Task: estimate the PBE+D3 result for wulfenite (lead molybdate) (space group I4_1/a, no. 88) (remark: D3 may have made this false).
Answer: single-crystal elastic constant C33 86.0 GPa, single-crystal elastic constant C44 26.1 GPa and single-crystal elastic constant C66 36.1 GPa
Experimentally, PbMoO4 (I41/a) has a C33 of 92 GPa (wulfenite, 298 K), a C44 of 26.7 GPa (experiment of Coquin 1971) and a C66 of 33.7 GPa (single crystal).

Task: estimate the PBE+D3 result for kagome metal CsTi3Bi5.
Answer: cell volume per atom 29.3 Å^3/atom

Task: estimate the r2SCAN meta-GGA result for livingstonite (HgSb4S8).
Answer: unit-cell edge length a 22.127 angstrom, unit-cell parameter b 4.030 angstrom, lattice parameter c 30.530 angstrom and β 103.90 degrees

Q: What does optB88-vdW give for CsCl-type TmCd (space group Pm-3m)?
A: The single-crystal elastic constant C33 is 83.0 GPa, the single-crystal elastic constant C44 is 45.1 GPa and the single-crystal elastic constant C66 is 45.1 GPa.

Task: estimate the GGA-PBEsol result for BaY2ZnO5 (space group Pnma, no. 62).
Answer: electronic dielectric constant 4.62

Task: estimate the HSE06 hybrid DFT result for BaNd2Ti3O10 (space group P2_1/m, no. 11) (remark: it relaxed far from the starting structure).
Answer: formation energy from the elements -3.38 eV/atom

Q: What does SCAN give for Cr3Si (space group Pm-3n)?
A: The cell volume per atom is 11.3 Å^3/atom.
As measured, it has a volume of 11.81 Å³/atom (diffraction).

Task: estimate the GGA-PBE result for YbFe2O4 (space group R-3m, no. 166).
Answer: Yb spin magnetic moment ms 0.46 μ_B, Fe spin magnetic moment ms 3.32 μ_B and O spin magnetic moment ms 0.16 μ_B

Q: What does PBE+D3 give for AlB2-type ZrB2 (space group P6/mmm)?
A: The K0 is 251 GPa.
Experiment gives it a bulk modulus of 218 GPa.

Q: What does HSEsol give for C15 YIr2 (space group Fd-3m)?
A: The formation energy from the elements is -0.87 eV/atom.
Measurements on it find a formation enthalpy of -178 kJ/mol (give or take 0.029, by direct-synthesis calorimetry).

Task: estimate the r2SCAN+D3 result for K3Cr2P3S12 (space group P21/c) (remark: in its own antiferromagnetic order).
Answer: net spin moment 0.00 μ_B/atom

Q: What does GGA-PBE give for hcp gadolinium (space group P6_3/mmc, no. 194)?
A: The single-crystal elastic constant C33 is 69.6 GPa, the single-crystal elastic constant C44 is 19.6 GPa and the single-crystal elastic constant C66 is 22.8 GPa.
Experimentally, it has a C33 of 71.9 GPa (α, hcp, single crystal, 298 K, adiabatic) and a C44 of 20.8 GPa (single crystal).

Q: What does DFT-LDA give for strontium thiogallate (space group Fddd, no. 70)?
A: The calculated band gap is 2.64 eV.
Experimentally, it has a band gap of 4.4 eV (orthorhombic).

Task: estimate the revPBE+D3 result for cubic cadmium fluoride.
Answer: single-crystal elastic constant C33 162 GPa, single-crystal elastic constant C44 17.0 GPa and single-crystal elastic constant C66 17.0 GPa
Experiment gives it a C44 of 21.75 GPa (fluorite, single crystal, 300 K, ultrasonic).

Task: estimate the B3LYP result for cubic gallium antimonide.
Answer: calculated minimum direct band gap 0.37 eV
In the lab, GaSb (F-43m) shows a band gap of 0.73 eV (zinc blende, 300 K, direct).

Q: What does HSE06 hybrid DFT give for uranium trisilicide (space group Pm-3m, no. 221)?
A: The cell volume per atom is 16.2 Å^3/atom.
As measured, it has a volume of 16.44 Å³/atom (diffraction).

Task: estimate the GGA-PBE result for NdScO3 (space group Pnma).
Answer: electronic dielectric constant 4.89

Task: estimate the vdW-DF-cx result for hexagonal Mn5Si3.
Answer: Mn spin magnetic moment ms 2.29 μ_B
As measured, it has an ordered moment of 2.3 μB (for Mn, the largest of the sites' moments).

Task: estimate the SCAN result for cotunnite-type thorium disulfide.
Answer: cell volume per atom 22.5 Å^3/atom
In experiments on it, the volume is 22.29 Å³/atom (diffraction).

Task: estimate the LAK result for crocoite (lead chromate).
Answer: cell volume per atom 15.2 Å^3/atom
As measured, PbCrO4 (P21/c) has a volume of 14.62 Å³/atom (diffraction).

Task: estimate the TASK result for zinc-blende GaP (space group F-43m) (on the r2SCAN structure).
Answer: calculated minimum direct band gap 3.16 eV
Measurements on it find a smallest direct gap of 2.77 eV (E0 transition).

Q: What does rVV10 give for osmium diselenide (space group Pa-3, no. 205)?
A: The unit-cell edge length a is 6.098 angstrom.
When it is measured, a = 5.945 Å (pyrite type).

Task: estimate the HSE06+D3 result for alpha-KHF2 (space group I4/mcm).
Answer: maximum Gamma-point phonon wavenumber with the LO-TO correction 1756 cm-1

Q: What does B3LYP give for Fe2Mo3O8 (space group P63mc)?
A: The formation energy from the elements is -1.99 eV/atom.